GeO2, (001)-oriented film, about 7 Å thick, with Si for the outermost Ge by SCAN => IP 7.98 eV
TiSe(100) surface (Pnma, No. 62), 16.0 Å film by LDA (remark: doubtful: it includes the strain energy of another functional's geometry) => specific surface energy 2.00 J/m^2
Ge2Sb2Te5 (Cm), (010) surface, 9.0 Å film by r²SCAN (remark: doubtful: the cell's symmetry or starting geometry may have kept it from a lower structure) => vacuum work function 4.77 eV; vs expt.: Ge2Sb2Te5 (metastable rock salt, Fm-3m): work function = 5.1 eV (film, (111) face, laser photoemission)
zinc-blende HgSe(110) surface, 4.3 Å film by HSE06 => IP 5.85 eV; vs expt.: HgSe (F-43m): ionisation energy = 5.8 eV (photoelectric threshold)
2H-WS2, substitutional Fe impurity at the W site (Fe_W), 1 in 8 by rVV10 => net spin magnetic moment per cell 2 μB, largest local magnetic moment (spin contribution) 1.772 μB
SnPtS2Se2 (P2/m), sheet, 2 layers by PBE+D3(BJ) => IP 5.61 eV
VPb2YO6(010) surface (Amm2, No. 38), 9.3 Å film by GGA-PBEsol => specific surface energy 0.67 J/m^2
AlGaO3 (Cm, No. 8), neutral Ga vacancy (V_Ga) (6-fold site), 30-atom cell by GGA-PBEsol => average outward displacement of the defect's nearest neighbors 0.191 Å, max. displacement of host atoms 0.401 Å
ordered ZnS0.6Se0.4(11-20) surface (R3m, No. 160), 7.6 Å film by LDA => electron affinity χ 3.80 eV
BiSb3Se2Te4 (Pm, No. 6) by SevenNet-0 (machine-learned potential) => ΔEf -0.22 eV atom⁻¹
Al2NP (R3m, No. 160) by MACE-MPA-0 (machine-learned potential) => softest optical mode frequency at q = 0 (negative if unstable) 157.7 cm^-1
Ga4AlAs5 (Cm), (010) surface, 8.2 Å film by PBE0@PBE => computed minimum direct energy gap 2.582 eV; vs expt.: Al0.2Ga0.8As (alloy, F-43m): band gap = 1.7 eV (film, host layers of quantum well solar cell)